DFT results

revTPSS run on RuMnHf2 (Fm-3m) finished: net moment = 0.09 μB/atom
MS-PBEl run on ScSe (P63/mmc) finished: volume = 20.8 Å³/atom; vs experimental value: ScSe (Fm-3m): volume 20.09 Å³/atom (diffraction)
GGA-PBEsol run on Y2Ir2In (Immm) finished: longitudinal speed of sound in a polycrystal = 4.089 km/s, transverse speed of sound in a polycrystal = 1.949 km/s, elastic Debye temperature = 236.8 K
PET-OMAD-S (machine-learned potential) run on kesterite Cu2ZnSnSe4 (I-4) finished: mean lattice thermal conductivity at 300 K = 6.414 W/(m K), lattice thermal conductivity across the c axis at 300 K = 6.300 W/(m K), lattice thermal conductivity along the c axis at 300 K = 6.643 W/(m K), mean lattice thermal conductivity at 300 K with a single isotope of each element = 6.497 W/(m K); vs experimental value: thermal conductivity 3.2 W/(m K), thermal conductivity 3.75 W/(m K) (at slightly above 300 K, on a pressed powder)
HSE run on NiIr2Ba (R-3m) finished: computed band gap = 0.00 eV
HSE run on τ-AlMn, uniaxial [100] strain of +0.5% finished: density of states within about 0.2 eV of the Fermi level = 0.339 states/eV per atom, spin polarisation near the Fermi level = -43.30 %, largest spin moment on one atom = 3.932 μB; vs experimental value: unstrained AlMn (τ, P4/mmm): ordered moment 1.94 μB (for Mn)
HSE run on CuLi2SbS4 (I-4) (remark: doubtful: it includes the strain energy of another functional's geometry) finished: energy of mixing from Cu3SbS4 and Li3SbS4 in the I-42m structure = -2.865 meV/atom
r²SCAN+rVV10 run on PdGa (Pm-3m) finished: volume = 14.4 Å³/atom; vs experimental value: PdGa (P213): volume 14.68 Å³/atom (295 K, diffraction)
r²SCAN+rVV10 run on Pt2VSe4Te2 (C2/m) finished: energy of formation = -0.46 eV/atom
r²SCAN run on Sc2NiZn (P4/mmm) finished: density of states within about 0.2 eV of the Fermi level = 0.588 states/eV per atom
HSE run on HgZnTe2 (P-4m2) finished: computed band gap = 0.94 eV
r²SCAN run on GaCuBaGe2 (I-4m2) finished: density = 6.539 g/cm³, mean distance to the nearest neighbour = 2.767 Å, lattice constant a = 4.505 Å, lattice constant c = 10.41 Å, mean distance from the Cu site to its 4 nearest neighbours = 2.599 Å
DFT-LDA run on NiTaSi (F-43m) finished: volume = 14.4 Å³/atom
DFT-LDA run on bromellite (BeO), biaxial ε∥ = -1%, (10-10) plane finished: computed smallest direct gap = 8.069 eV; vs experimental value: unstrained BeO (P63mc): band gap 10.59 eV (ground-state structure, not zinc-blende)
mBEEF run on Zr2SnC MAX phase (P63/mmc) finished: density of states within about 0.2 eV of the Fermi level = 0.387 states/eV per atom
GGA-PBEsol run on Cs2ScO6Cl (Fm-3m) finished: volume = 13.7 Å³/atom